Computed values

When ordered W0.5Mo0.5Te2 (P-6m2, no. 187) (-2.4% biaxial strain parallel to (0001)) is calculated with LDA, the calculated E_gap is 0.61 eV.

We ran SevenNet-l3i5 (machine-learned potential) on Al2ScLaO6 (Imm2, no. 44) and found that its formation energy from the elements is -3.21 eV per atom.

When In3P2Sb (P3m1, no. 156) is calculated with PET-OMat-S (machine-learned potential), the formation energy from the elements is -0.14 eV per atom.

We ran PBE+D3(BJ) on Ga2AlN2As (I-4m2, no. 119) and found that its atomic volume is 14.3 Å³ per atom.

We ran r2SCAN+rVV10 on Ge2ZrSiO6 (Amm2, no. 38) (remark: doubtful: it includes the strain energy of another functional's geometry) and found that its formation energy from the elements is -2.37 eV per atom.

When B2 PdMn (Pm-3m, no. 221) is calculated with PBE (remark: not the ground state), the atomic volume is 15.2 Å³ per atom. In experiments on it, the volume is 15.63 Å³/atom (diffraction).

We ran TPSS on Li2TaVO6 (R3) (remark: doubtful: it includes the strain energy of another functional's geometry) and found that its formation energy from the elements is -2.48 eV per atom.

We ran PBE on RhSnSrO4 (I4mm, no. 107) (remark: doubtful) and found that its density of electronic states g(E) within roughly 0.2 eV on either side of the Fermi level is 0.363 states/eV per atom.

We ran PBEsol on AlGaO3 (R3, no. 146) and found that its formation energy from the elements is -2.54 eV per atom.

We ran PET-OMAD-S (machine-learned potential) on InSc5N6 (C2/m, no. 12) and found that its incompressibility is 198 GPa.

We ran PBEsol on wurtzite AlP (P63mc) (+2% biaxial strain in the (0001) plane, other dimensions held) and found that its average nearest-neighbor distance ⟨dNN⟩ is 2.394 Å, its minimum first-shell distance around P is 2.394 Å and its maximum first-shell bond length around phosphorus is 2.401 Å.

We ran PBE on Ge3S2Se (P-3m1, no. 164) (remark: without LO-TO splitting) and found that its highest phonon wavenumber at q = 0 (without LO–TO splitting) is 242 1/cm.

When Ni3Co3Cu2 (P-4m2, no. 115) is calculated with PET-OMat-S (machine-learned potential), the incompressibility is 185 GPa.

When Sb2AlAs3 (I-4m2, no. 119) is calculated with PBE+D3(BJ), the calculated E_gap is 0.00 eV.

We ran PBEsol on ordered In0.5Al0.5N (Pmc21, no. 26) (remark: without LO-TO splitting) and found that its highest phonon wavenumber at q = 0 (without LO–TO splitting) is 705 1/cm.

When orthorhombic MgSiN2 is calculated with AM05, the atomic volume is 10.8 Å³ per atom.